DFT results

Crystal  Symmetry  Case  measured  Method  Result
SmAl3(BO3)4  #155  -  -  the free ion's multiplets  theoretical free-ion effective moment per f ion at 300 K 1.6 μB
CoAl2O4 (cobalt aluminum oxide)  #227  -  CoAl2O4 (Fd-3m): band gap = 3.9 eV (powder, nanostructure, diffuse reflectance)  HSE  calculated Eg (direct) 5.19 eV
Bi2Se2S  #62  -  -  HSE06, with r2SCAN's spin-orbit correction  calculated band gap energy Eg of the photodiode material 1.03 eV
ScPd2In2  P-3m1  -  -  r²SCAN  calculated electronic band gap 0.00 eV
MgFeSn2O6  #1  -  -  harmonic phonons in HSE06 (with PBEsol+U's Born charges)  average phonon frequency (HSE06) 364 cm^-1; ZPE (HSE06) 67.7 meV per atom; HSE06 frequency of the lowest cell-doubling zone-boundary mode (imaginary modes shown as negative) 71 cm^-1; highest phonon wavenumber from the HSE06 hybrid functional 672 cm^-1; one-dimensional root-mean-square displacement of magnesium at 0 K (HSE06) 0.0511 Å; Mg mean force constant ⟨F⟩ from HSE06 138.9 N/m
K2NaGaAs2  #72  -  -  r2SCAN+rVV10  shear modulus 16 GPa; elastic modulus (E) 39 GPa
ReRu3  #194  -  -  r²SCAN  square root of the Fermi-surface average of v_F² 4.76 10⁵ m/s; a-axis plasma frequency 5.11 eV; unscreened plasma frequency along b 5.11 eV; Drude plasma frequency for E ∥ c 5.91 eV
Cu2B2SeS3  C2  (30-1) surface  -  r2SCAN+rVV10  surface energy 0.62 J m-2
B2 ScZn  #221  -  -  r²SCAN  density ρ 4.96 g/cc; signed distance to the hull of all other phases (positive above) -56 meV per atom; cohesive energy Ec 3.16 eV atom⁻¹; DOS(EF) 0.747 per eV per atom
BaPd4Ga6  #187  (21-30)-oriented surface  -  r²SCAN  surface energy 0.94 J m-2
pyrite-type palladium diantimonide  -  -  density = 8.625 g/cm³ (pyrite, 298 K)  r2SCAN+rVV10  density ρ 8.48 g/cc; signed distance to the hull of all other phases (positive above) -55 meV per atom; cohesive energy Ec 3.70 eV atom⁻¹; DOS(EF) 0.29 per eV per atom
La12Co5Ru  #12  -  -  isotropic Eliashberg theory in r2SCAN  isotropic Eliashberg Tc 5.5 K
AgGaSeS  #9  -  -  r2SCAN+rVV10  bulk elastic modulus 60 GPa
Mg2In7  C2/m  -  -  r²SCAN  volume 24.5 A^3/atom
B2 FeCo  #221  -  -  r²SCAN  ⟨ε2^inter⟩ (λ = 800–2500 nm) 12.2; volume-normalized absorption cross-section of a small spherical particle in water, averaged over λ = 700–1350 nm 6.44 μm² per μm³; volume-normalized absorption cross-section of a small spherical particle in water, averaged over λ = 400–700 nm 13.3 μm² per μm³
PdAuTe4  #10  -  -  r²SCAN  enthalpy of formation -0.21 eV atom⁻¹
In2Se3 (diindium triselenide)  #9  (021)-oriented surface  -  r2SCAN+rVV10  surface energy 0.57 J m-2
Cu3VTe3Se  #160  -  -  harmonic phonons in HSE06 (as a correction to r2SCAN's)  average phonon frequency (HSE06) 150 cm^-1; ZPE (HSE06) 27.9 meV per atom; HSE06 frequency of the lowest cell-doubling zone-boundary mode (imaginary modes shown as negative) 31 cm^-1; highest phonon wavenumber from the HSE06 hybrid functional 352 cm^-1; one-dimensional root-mean-square displacement of tellurium at 0 K (HSE06) 0.0398 Å; Te mean force constant ⟨F⟩ from HSE06 136 N/m
LaNb7O19  P321  -  -  r2SCAN+rVV10  density ρ 5.37 g/cc; signed distance to the hull of all other phases (positive above) 2 meV per atom; cohesive energy Ec 6.97 eV atom⁻¹
CePtZn  #62  (110)-oriented surface  -  r²SCAN  WF 3.23 eV
PrAgSb2  #129  -  -  r²SCAN  intermediate-to-maximum principal plasma frequency ratio 1; solar absorptance of a flat surface 47 %; visible light transmittance of a film 10 nm thick 29 %; −Re(ε)/Im(ε) at a wavelength of 633 nm 0.00; optical reflectance for 633 nm light 45 %; reflectance contrast between polarisations at 633 nm 2 points
Ag2CuAsTe4  #121  -  -  the Boltzmann equation for a metal (on r2SCAN's electron-phonon coupling, with PBEsol's spin-orbit correction)  electronic mean free path ℓ at T = 300 K from r²SCAN, with any spin–orbit coupling correction included 3.3 nm; r2SCAN electron-phonon resistivity at 300 K, SOC-corrected where applicable 166.33 μΩ-cm; line resistivity at 8 nm linewidth and 300 K (square cross-section, r2SCAN with any spin-orbit coupling correction) 194.0 μΩ-cm; τ_Drude(300 K) 9.2 fs; r2SCAN electrical resistivity anisotropy ratio (max/min, including any SOC correction) 1.58; ρph(300 K) along the best-conducting direction (r2SCAN, SOC-corrected where applicable) 145.94 μΩ-cm
Zr9Mo4Co  P63/mmc  -  -  r²SCAN  bulk elastic modulus 135 GPa
Pb9(ClO4)2F16  R-3  -  volume = 16.84 Å³/atom (150 K, diffraction)  r2SCAN+rVV10  volume 16.3 A^3/atom
InSnTe  #166  -  -  r2SCAN+rVV10  shear modulus 15 GPa; elastic modulus (E) 38 GPa
Sc5AsSe4  #87  -  -  r²SCAN  enthalpy of formation -1.79 eV atom⁻¹
chalcopyrite copper gallium disulfide  -  -  thermal conductivity = 9.3 W/(m K) (295 K)  HSE  HSE06 lattice thermal conductivity in the a direction at 300 K from the phonon BTE 9.05 W/m-K; lattice thermal conductivity along the b axis at 300 K from the Boltzmann transport equation with HSE06 9.05 W/m-K; HSE06 lattice thermal conductivity κ_lat in the c direction at 300 K from the phonon Boltzmann equation 10.15 W/m-K; thermal-conductivity-weighted median phonon mean free path at 300 K from HSE06 BTE calculations 190.8 nm; Tr(κL)/3 of the isotope-pure crystal at 300 K from the phonon Boltzmann equation with HSE06 9.47 W/m-K; fraction of the scattering of heat-carrying phonons arising from four-phonon (4ph) processes in an HSE06 Boltzmann transport calculation at 300 K 13.7 %
InSb3Se6  #11  -  -  HSE  calculated electronic band gap 0.64 eV
MgHg4Te5  #119  -  -  HSE  calculated electronic band gap 0.44 eV
In2TeO6 (indium tellurate)  #150  -  -  r²SCAN  LTC in the direction of easiest heat flow at 300 K from the phonon Boltzmann equation at the r2SCAN level 8.53 W/m-K
Ti3CO3  #11  -  -  Meep, on r2SCAN  ER of the wire-grid polarizer (WGP) at 365 nm 9.9 dB; wire-grid polarizer transmittance at 365 nm 74 %
Sc3Ga4  #71  -  -  r2SCAN+rVV10  shear modulus 58 GPa; elastic modulus (E) 141 GPa